Simulation summary

Measurements on bulk InN (zincblende, F-43m) find a band gap of 0.61 eV (direct). Within HSE06, a (110)-oriented cubic indium(III) nitride surface (10.6 Å thin film) is found to have a computed band gap of 1.10 eV.
Within PBE, a (110)-oriented CsRbPtCl₆ surface (F4̄3m, cubic) (3.7 Å thin film) is found to have a computed band gap of 2.29 eV.
Within HSE06@PBE, SrCa₂F₆ (P3̄m1, trigonal) is found to have a computed band gap of 9.25 eV.
Within PBE, a (100)-oriented SrCaTi₂O₆ surface (I4̄2m, tetragonal) (8.2 Å thin film) is found to have a computed band gap of 2.43 eV.
Within LDA, a (112̄0) slab of calcium hydride chloride (CaHCl) (P6₃/mmc, hexagonal) (7.7 Å thin film) is found to have a computed band gap of 3.07 eV.
When bulk Mg2Sn (Fm-3m) is measured, the band gap is 0.35 eV (an indirect gap, extrapolated to 0 K). Within r²SCAN, a (110)-oriented antifluorite magnesium stannide surface (11.9 Å thin film) is found to have a computed band gap of 0.16 eV.
a (112̄0)-oriented Al₂CS surface (R3m, rhombohedral) (10.4 Å thin film) was studied in HSE06, where its computed band gap equals 1.71 eV.
a (100)-oriented SnGeO₄ surface (I4̄m2, tetragonal) (3.9 Å thin film) was studied in HSE06@PBE, where its computed band gap equals 4.04 eV.
Within PBEsol, a (110)-oriented RuCoNiGe₆ surface (Imm2, orthorhombic) (9.8 Å thin film) is found to have a computed band gap of 0.00 eV.
a (010)-oriented Ti₂SiGe surface (C2/m, monoclinic) (5.5 Å thin film) was studied in r²SCAN, where its computed band gap equals 0.00 eV.
MgZnCd₄O₆ (P3m1, trigonal) was studied in PBE+D4 (remark: doubtful: the gap is so narrow that the bands may be crossed or inverted), where its computed band gap equals 0.14 eV.
SnGeSb₄Se₄Te₄ (Cm, monoclinic) was studied in HSE06 (remark: doubtful: the gap is so narrow that the bands may be crossed or inverted), where its computed band gap equals 0.07 eV.
YInH6O6 (P-6) was studied in PBEsol, where its computed band gap equals 2.95 eV.
Within PBE, B2Al2P3As (Amm2) is found to have a computed band gap of 0.62 eV.
In experiments on bulk PbSbO2Br (alloy, I4/mmm), the band gap is 2.67 eV (UV/Vis diffuse reflectance). a (100)-oriented PbSbO₂Br surface (I4mm, tetragonal) (7.9 Å thin film) was studied in HSE06@PBE, where its computed band gap equals 2.88 eV.
Cu₂In₂STe₃ (C2, monoclinic) was studied in HSE06, where its computed band gap equals 0.82 eV.